DFT results

Within DFT (LDA), a (001)-oriented rock-salt CsI surface (11.4 Å film) is found to have a surface formation energy of 0.14 J m⁻². Within DFT (PBEsol), a neutral vacant Si site (VSi) (site 4 of 8) in GeSi2 [P3m1] (48-atom cell, Ge-rich) (remark: doubtful) is found to have a formation energy of 2.38 eV. Within DFT (LDA), WMoSSe3 [Cm] (remark: doubtful) is found to have an effective mass of electrons of 0.54 mₑ. Within DFT (r2SCAN), Ti2HfCN2 [P3m1] is found to have a density of states N(E) averaged over approximately E_F ± 0.4 eV of 0.345 states/eV per atom. YSc3AlN5 [Cm] was studied in SevenNet-0 (machine-learned potential), where its atomic volume equals 11.7 Å3/atom. Zr3Zn [P63/mmc] was studied in DFT (PBEsol), where its atomic volume equals 19.9 Å3/atom. a (100)-oriented ordered Zr0.5Ti0.5GeSi surface [C2] (8.7 Å film) was studied in rSCAN (remark: doubtful: it includes the strain energy of another functional's geometry), where its surface formation energy equals 1.47 J m⁻². Within DFT (PBEsol), MgZn2O3 [Cm] is found to have a computed widest DOS gap near the Fermi level E_F of 1.396 eV and a computed energy separation between the highest filled and lowest empty states of 1.396 eV. In experiments on MgZn2O3 (alloy, P63mc), the band gap is 3.99 eV (film, optical transmission). Within MEAM (force field), D03 FeCo3 is found to have a modulus of rigidity (Hill average) of 76.81 GPa, a Young's modulus E in the Hill approximation of 205.8 GPa, an enthalpy of mixing ΔH_mix with respect to pure Im-3m iron and Im-3m cobalt of -77.47 meV atom⁻¹ and a polycrystalline Poisson's ratio ν (Hill average) of 0.340. a (110)-oriented NaS2 surface [I-42d] (10.3 Å film) was studied in optB88-vdW (remark: doubtful: it includes the strain energy of another functional's geometry), where its surface formation energy equals 0.48 J m⁻². Within GW (G₀W₀@PBEsol), YScGaAlN4 [P2/m] is found to have a computed energy gap of 1.39 eV. a (110)-oriented Heusler LiPd2Ga surface (10.5 Å film) was studied in DFT (r2SCAN), where its E_vac − E_F equals 4.22 eV. A 2D sheet of GeSb2STe3 [R3m] (2 layers) was studied in DFT (LDA), where its computed energy gap equals 0.17 eV. Within DFT (PBE), a (0001) surface slab of Ag (about 14 Å thick, with Ti for the outermost Ag) is found to have a net spin moment of 0.31 μB/atom. KAgBr2 [P-3m1] was studied in SevenNet-l3i5 (machine-learned potential), where its formation energy from the elements equals -1.09 eV atom⁻¹. Within DFT (LDA), a (100)-oriented ferroelectric orthorhombic ZrO2 surface (7.8 Å film) is found to have a mean NN distance of 2.013 Å, a geometric slab thickness excluding atomic radii of 7.102 Å and a minimum nearest-neighbour distance of 2.008 Å. A neutral native Si interstitial (Si_i) in fluorite-type CoSi2 [Fm-3m] (48-atom cell) was studied in DFT (PBEsol), where its density of states N(E) averaged over approximately E_F ± 0.4 eV equals 0.258 states/eV per atom. W substituting for Ti in HfZrTiN3 [P3m1] (1 in 4) was studied in DFT (r2SCAN), where its substitution energy equals 3.71 eV. Within DFT (PBE), Zr2PbSiO8 [I-4m2] (remark: doubtful) is found to have a directionally averaged hole effective mass (harmonic mean) of 3.590 mₑ. Within DFT (r2SCAN), Te substituting for I in a sheet of NbS2I2 (25% Te) is found to have a lattice parameter a of 7.069 Å, a b lattice parameter of 11.80 Å, an out-of-plane distance between the outermost atoms of 4.053 Å, an average nearest-neighbor distance at the 2-coordinate dopant site of 2.900 Å and an areal strain based on area per atom of -1.401 %. Within DFT (PBEsol), the (110) surface of V2MnCo [P4/mmm] (6.1 Å film) is found to have a net spin moment of 0.06 μB/atom. Within MACE-MPA-0 (machine-learned potential), SrCaHfGeO6 [F-43m] is found to have a formation energy from the elements of -2.95 eV atom⁻¹. A 2D sheet of GaSe [P-6m2] (2 layers) was studied in optB86b-vdW, where its VBM depth below vacuum equals 5.61 eV. When GaSe (P-6m2) is measured, the ionisation energy is 5.4 eV (ultraviolet photoemission in ultrahigh vacuum). A neutral native P interstitial (P_i) in hexagonal GaP (36-atom cell, Ga-rich) was studied in DFT (PBE) (remark: doubtful: it includes the strain energy of another functional's geometry), where its formation energy equals 4.63 eV.